Computed values

r2SCAN meta-GGA predicts that rhombohedral PdGaO₂ (R3̄m, No. 166) has a room-temperature resistivity of 5.6 μΩ cm.
HSE06 hybrid DFT gives tetragonal Ba₂P (I4₁/amd, No. 141) an E_f of -0.92 eV per atom.
PET-OMAD-S (machine-learned potential) gives orthorhombic Al₅PAs₃Sb (Imm2, No. 44) an E_f of -0.37 eV per atom.
DFT (PBEsol) predicts that tetragonal Cd₄SSeTe₂ (P4̄2m, No. 111) (+4.5% shear strain between [001] and [100]) has a lowest zone-center optical phonon frequency (negative if imaginary) of 37.78 1/cm.
HSE06 hybrid DFT predicts that Ga5PAs4 (I-4m2) (+0.8% biaxial strain in the (001) plane) has a calculated bandgap energy of 1.41 eV. Experimentally, GaP0.2As0.8 (alloy, F-43m) has a band gap of 1.67 eV (polycrystal, 1e+17 carriers per cm³, 300 K, direct, electroreflectance).
HSE12s predicts that Pt2NiGa (P4/mmm) (remark: doubtful: the run may have ended in a false, metastable or unconverged electronic or spin state) has a density of electronic states g(E) within roughly 0.2 eV on either side of the Fermi level of 0.225 states/eV per atom, a spin polarization ratio near the Fermi energy of -28.37 % and a maximum site-projected spin moment of 1.555 μ_B.
DFT (PBEsol) gives rhombohedral In₃AlAs₄ (R3m, No. 160) (+1.6% uniaxial strain along [11-20]) a strain energy of 1.587 meV atom⁻¹ and a uniaxial stress (tension positive) of 1.195 GPa.
HSE06 hybrid DFT gives monoclinic LaGaSe₂ (P2₁, No. 4) (+3% biaxial strain in the (001) plane) an average volume per atom of 26.2 Å³/atom.
r2SCAN meta-GGA gives orthorhombic Ti₃V₃Mo₂WCo₃ (Imm2, No. 44) an average volume per atom of 13.5 Å³/atom.
MACE-MPA-0 (machine-learned potential) gives monoclinic K₃La₂TbS₆ (C2/m, No. 12) an E_f of -1.91 eV per atom.
r2SCAN+D3(BJ) predicts that trigonal elemental sulfur (P3₂21, No. 154) (remark: without LO-TO splitting) has a highest phonon wavenumber at q = 0 (without LO–TO splitting) of 507 1/cm. When S (Fddd) is measured, the highest zone-centre phonon is 477 cm⁻¹ (the highest of the modes with A_g symmetry, below 20 K, by vibrational spectroscopy).
r2SCAN+D4 predicts that tetragonal In₃Al₂P₅ (I4̄m2, No. 119) has a directionally averaged hole effective mass (harmonic mean) of 0.275 m_e.
LAK predicts that HfTi2Cr (Immm) (remark: doubtful: it includes the strain energy of another functional's geometry) has an E_f of 0.21 eV per atom.
GFN1-xTB (tight binding) gives hexagonal SiSn (P6̄m2, No. 187) (+2% biaxial strain in the (0001) plane, other dimensions held) a strain energy of 9.432 meV atom⁻¹ and a mean in-plane normal stress in the tension-positive convention of 2.633 GPa.
evGW0@PBEsol gives tetragonal Mg₂ZnO₃ (I4/mmm, No. 139) (+2.4% uniaxial strain along [110]) a calculated bandgap energy of 4.82 eV.
DFT (PBEsol) predicts that orthorhombic Ti₃V (Cmcm, No. 63) has a calculated bandgap energy of 0.00 eV.